Eliashberg theory (on r2SCAN's linear response, with PBEsol's spin-orbit correction) predicts that WMoC2 [Pmm2] has a γ (r2SCAN, with SOC correction if any) of 1.92 mJ/(mol K²), an anisotropic Eliashberg Tc (r2SCAN, with any spin-orbit correction) of 0.0 K, an electron-phonon mass enhancement parameter λ of 0.18, an isotropic Eliashberg Tc of 0.0 K, a λep⟨(ħω)²⟩ in r²SCAN, including any correction for spin–orbit coupling of 572 meV² and an α²F-weighted log-average phonon energy from r2SCAN, including any correction for SOC of 43.1 meV. Measurements on WMoC2 (hexagonal, P-6m2) find a superconducting temperature of 6.8 K (polycrystal, magnetic susceptibility). r2SCAN predicts that BaSmCuS3 [Cmcm] has a high-frequency dielectric constant ε∞ (r2SCAN) of 6.10. DD-r2SCANH with spin-orbit coupling predicts that Ga2SeS [P-3m1] has a bandgap difference (lowest direct − fundamental, DD-r2SCANH) of 0.15 eV. r2SCAN predicts that Na2AuSn3 [P63/mmc] has a mass density of 6.49 g/cm^3, an energy relative to competing phases of -13 meV atom⁻¹, a cohesive energy Ec of 2.88 eV per atom and an electronic DOS g(EF) of 0.14 per eV per atom. r2SCAN predicts that BaY3F11 [P-1] has a net magnetic moment μ of 0.0 μB per atom. r2SCAN gives CdAsP [I212121] a r2SCAN-BTE κl ∥ a at 300 K of 5.55 W m⁻¹ K⁻¹, a κL along b at 300 K (r2SCAN, phonon BTE) of 3.31 W m⁻¹ K⁻¹, a κL,c(300 K) from DFT (r2SCAN) + phonon BTE of 3.85 W m⁻¹ K⁻¹, a thermal-conductivity-weighted median phonon mean free path at 300 K from r2SCAN BTE calculations of 71.6 nm, an isotopically pure average lattice thermal conductivity at 300 K (r2SCAN, BTE) of 4.28 W m⁻¹ K⁻¹ and a four-phonon contribution to the total scattering rate of heat-carrying phonons at 300 K (BTE, r2SCAN) of 8.4 %. r2SCAN gives the (40-3) surface of Fe8In2Sn [C2/m] a surface energy γ of 1.5 J/m^2. r2SCAN predicts that CdPb7 [Fm-3m] has a rigidity modulus of 9 GPa and a Young modulus of 26 GPa. r2SCAN, of the electrons alone, at long wavelengths gives AgV3O8 [P21/m] a n of 2.475. r2SCAN+rVV10 gives TlYP2Se6 [P21] a volume of 26 Å^3/atom. G0W0 from r2SCAN predicts that alpha-zirconium molybdate has an electron energy at the onset of rapid impact ionization from G0W0 of 9.48 eV, a computed G0W0 band gap used for the impact ionization rates of 5.18 eV, an onset energy of fast impact ionization for holes (G0W0) of 16.6 eV and an electron lifetime τ(Ec + 15 eV) from G_0W_0 of 1.38 fs. r2SCAN0 gives scandium pyrogermanate [Fd-3m] an enthalpy of formation of -2.8 eV per atom. r2SCAN gives Hg2GeSiP4 [I-4] a mass density of 5.97 g/cm^3, an energy relative to competing phases of 4 meV atom⁻¹ and a cohesive energy Ec of 2.94 eV per atom. r2SCAN predicts that Sr3Cu4 [Cmcm] has a bulk modulus of 39 GPa. HSE06 predicts that Ba3Ta2O8 [R-3m] has a computed band gap of 6.1 eV. r2SCAN, quasi-harmonic to first order predicts that FeOsSi2 [P21] has a mean linear thermal expansion coefficient at 300 K from r2SCAN of 8.2 ×10⁻⁶ K⁻¹, a mean linear CTE (300–1000 K, r2SCAN) of 8.84 ×10⁻⁶ K⁻¹, a thermodynamic Gruneisen parameter γth at T = 300 K from the r2SCAN meta-GGA of 1.79 and an αV BT (300 K, r²SCAN) of 5.27 MPa/K. r2SCAN predicts that Zr2RhAl3(0001) [R-3m] has a surface energy γ of 2.0 J/m^2. r2SCAN+U+rVV10 predicts that Cs4Fe2O5 [C2/c] has a rigidity modulus of 15 GPa and a Young modulus of 40 GPa. r2SCAN+U predicts that the (0001) surface of Li2BaMnV2O8 [P-3] has a surface energy γ of 0.7 J/m^2. r2SCAN predicts that Ca6N3IBr2 [P-3m1] has a net magnetic moment μ of 0.0 μB per atom. Boltzmann equation in the hybrid HSE06 predicts that TlDyTe2 [R-3m] (temperature: 300) has an average κL at 300 K (HSE06, BTE) of 0.80 W m⁻¹ K⁻¹, a κL along the lowest-κ direction at 300 K (HSE06, BTE) of 0.62 W m⁻¹ K⁻¹, a κph anisotropy ratio (max/min, 300 K, HSE06-BTE) of 1.43, an average phonon linewidth-to-frequency ratio at 300 K from the Boltzmann transport equation with HSE06 of 3.80 % and a wave-like tunneling fraction of κL at 300 K from the Boltzmann transport equation with HSE06 of 8.00 %. r2SCAN predicts that Na2Er2B2SeO10 [P21/c] has a rigidity modulus of 53 GPa and a Young modulus of 140 GPa. r2SCAN+rVV10 gives T2-MgAl2C2 a volume of 11 Å^3/atom. As measured, MgAl2C2 (P-3m1) has a volume of 11.49 Å³/atom (298 K, diffraction). PBEsol gives Sc4Zn(001) [C2/m] a vacuum work function of 3.5 eV.